Simulation summary

With MEAM (force field), we obtain for Nb4C3 [R-3m] a V/N of 13 A^3/atom.
Calculations on 8H-silicon carbide [P6₃mc] (-0.75% equibiaxial strain in (0001)) with GFN1-xTB (tight binding) yield a V/N of 11 A^3/atom. In the lab, unstrained SiC (8-layer polytype, P63mc) shows a volume of 10.34 Å³/atom (diffraction).
With SevenNet-l3i5 (machine-learned potential), we obtain for ordered W₀.₅Mo₀.₅O₃ [Pmm2] a V/N of 15 A^3/atom.
Calculations on ReO3-type tungsten trioxide (+2% equibiaxial strain in (110)) with CHGNet 0.3.0 (machine-learned potential) yield a V/N of 15 A^3/atom. Experimentally, unstrained WO3 (P21/c) has a volume of 13.24 Å³/atom (diffraction).
Calculations on GeGaSbSe4 [I-4m2] with MACE-MPA-0 (machine-learned potential) yield a V/N of 25 A^3/atom.
Calculations on rock-salt ScN [Fm-3m] with DFT-r2SCAN yield a V/N of 11 A^3/atom. As measured, it has a volume of 10.94 Å³/atom (diffraction).
With DFT-PBE, we obtain for Ti3Zn [Pmm2] (+0.75% biaxial strain in the (001) plane) a V/N of 17 A^3/atom.
With DFT-PBE, we obtain for ZrSi₂O₆ [C2] (under uniaxial strain of -1% in the [100] direction) a V/N of 16 A^3/atom.
Calculations on Ni₆Si₂Ge [P-6] (under 10 GPa) with DFT-PBE yield a V/N of 11 A^3/atom.
With DFT-PBEsol, we obtain for orthorhombic cesium lead bromide a V/N of 37 A^3/atom. Experimentally, it has a volume of 39.83 Å³/atom (diffraction).
With SevenNet-0 (machine-learned potential), we obtain for honeycomb sodium iridate (under uniaxial strain of +1.2% in the [010] direction) a V/N of 12 A^3/atom.
Calculations on NaCl-type zinc sulfide with revPBE yield a V/N of 17 A^3/atom. Experimentally, ZnS (P63mc) has a volume of 19.81 Å³/atom (diffraction).
With rev-vdW-DF2, we obtain for TaNb2C3 [Immm] (-1.5% uniaxial strain along [001]) a V/N of 11 A^3/atom.
Calculations on Hf₂N₂O [Cc] with DFT-r2SCAN yield a V/N of 12 A^3/atom.
Calculations on ordered Cd₀.₅Hg₀.₅S [P-4m2] with DFT-r2SCAN yield a V/N of 26 A^3/atom.
With PET-MAD-S 1.6 (machine-learned potential), we obtain for Al₇InN₄P₄ [Cm] a V/N of 15 A^3/atom.